Q: What does DFT (r2SCAN) give for monoclinic ZnY$_6$Se$_2$S$_3$ in C2/m?
A: The calculated band gap is 0.0 eV.

Q: What does hybrid DFT (HSE06) give for rhombohedral FeBiF$_6$ in R-3?
A: The calculated band gap is 4.2 eV.

Q: What does hybrid DFT (HSE06) give for monoclinic Np$_2$MgK$_2$S$_6$ in C2/m?
A: The calculated band gap is 2.6 eV.

Task: estimate the hybrid DFT (HSE06) result for cubic ZrHfCaBaO$_6$ in F-43m.
Answer: calculated band gap 5.0 eV

Task: estimate the hybrid DFT (HSE06) result for orthorhombic TiHf$_2$N$_2$ in Pnma.
Answer: calculated band gap 0.0 eV

Task: estimate the GW (G₀W₀@r2SCAN) result for Sr3Ga3Ge2TaO14 in P321.
Answer: calculated band gap 6.2 eV

Task: estimate the hybrid DFT (HSE06) result for monoclinic C$_7$H$_3$F$_3$O$_2$ in P2$_1$/c.
Answer: calculated band gap 4.5 eV

Q: What does hybrid DFT (HSE06) give for Tutton salt Cs$_2$Zn(SO$_4$)$_2$·6H$_2$O?
A: The calculated band gap is 6.8 eV.

Q: What does r2SCAN+rVV10 give for monoclinic YLa$_3$Ca$_2$Te$_6$ in C2/m?
A: The calculated band gap is 0.0 eV.

Task: estimate the DFT (r2SCAN) result for Cu2Ta4O11 in C2/c.
Answer: calculated band gap 1.5 eV

Task: estimate the hybrid DFT (HSE06) result for marcasite-type RuSb$_2$.
Answer: calculated band gap 0.5 eV
Experimentally, it has a band gap of 0.29 eV (marcasite, single crystal, electrical resistivity).

Task: estimate the hybrid DFT (HSE06) result for tetragonal VMnMgF$_6$ in P4$_2$nm.
Answer: calculated band gap 3.4 eV